[LDA] InGaSb2 (C222): theoretical energy gap = 0.0 eV [observed: Ga0.5In0.5Sb (alloy, F-43m): band gap 0.43 eV]
[r²SCAN] Zr2Fe3Ge (P63/mmc), no spin: theoretical energy gap = 0.0 eV
[WC] InGa4AlP6 (P3m1): theoretical energy gap = 0.9 eV
[GGA-PBE] CdMgSe2 (No. 156), ε_biax = +0.75% in the (11-20) plane: theoretical energy gap = 1.3 eV
[GGA-PBEsol] InAlZrC (No. 187): theoretical energy gap = 0.0 eV
[r²SCAN] Ta4C3 (No. 160): theoretical energy gap = 0.0 eV
[r2SCAN+rVV10] SnFe6Ge2Si3 (No. 156): theoretical energy gap = 0.0 eV
[HSE06@PBE] zinc selenide: theoretical energy gap = 2.1 eV [observed: band gap 2.8 eV (cubic)]
[GGA-PBE] GeBi2Te4, sheet, -1% uniaxial strain along a shortest lattice vector: theoretical energy gap = 0.3 eV
[HSE06@PBE] WMoTe4 (C2/m), -0.75% uniaxial strain along [010]: theoretical energy gap = 1.1 eV
[r²SCAN] GeBiGaSe4, 2D sheet, constrained to the GeBiSbSe4 lattice: theoretical energy gap = 0.7 eV
[GGA-PBE] Ti3PbSr2O9 (No. 123), ε_biax = +0.5% in the (001) plane: theoretical energy gap = 1.8 eV
[PBE0@PBE] GeSiO4 (No. 65), under uniaxial strain of +0.75% in the [100] direction: theoretical energy gap = 5.8 eV
[r2SCAN+rVV10] Al2YLuO6 (No. 123): theoretical energy gap = 3.5 eV
[r²SCAN] ZrHfSi2O8 (No. 21): theoretical energy gap = 4.1 eV
[HSE06@PBE] CdPtF6 (R-3m): theoretical energy gap = 4.5 eV
[GGA-PBEsol] TiZrBa2O6 (No. 123), ε_biax = -1.6% in the (100) plane: theoretical energy gap = 2.2 eV [observed: unstrained TiZrBa2O6 (alloy, Pm-3m): band gap 3.3 eV (diffuse reflectance)]
[GGA-PBEsol] InSc2YN4 (No. 47), (100) in-plane biaxial strain of +3%, no out-of-plane cell relaxation: theoretical energy gap = 0.6 eV
[GW (G0W0@PBE)] cubic perovskite barium titanate, under uniaxial strain of +2% in the [001] direction: theoretical energy gap = 3.0 eV [observed: unstrained BaTiO3 (Pm-3m): band gap 3.41 eV (thermal gap from high-temperature equilibrium conductivity (above 600 C), conductivity minimum vs PO2)]
[GGA-PBE] Sn4Pd3Au (No. 12), constrained to the AuCu3Sn4 lattice: theoretical energy gap = 0.0 eV
[PBE+D3] SnCs4GeBr12 (No. 166), +2.25% shear, axes [1-100] and [0001]: theoretical energy gap = 1.0 eV
[GGA-PBEsol] CuAg2Co (No. 10), constrained to the CoNi2Cu lattice: theoretical energy gap = 0.0 eV
[WC] C15 Zn2Zr, at 4 gigapascals: theoretical energy gap = 0.0 eV [observed: Zn2Zr (Fd-3m) at ambient pressure: band gap 0 eV (a metal, no gap)]
[r²SCAN] Ga2AlInO6 (No. 8): theoretical energy gap = 2.7 eV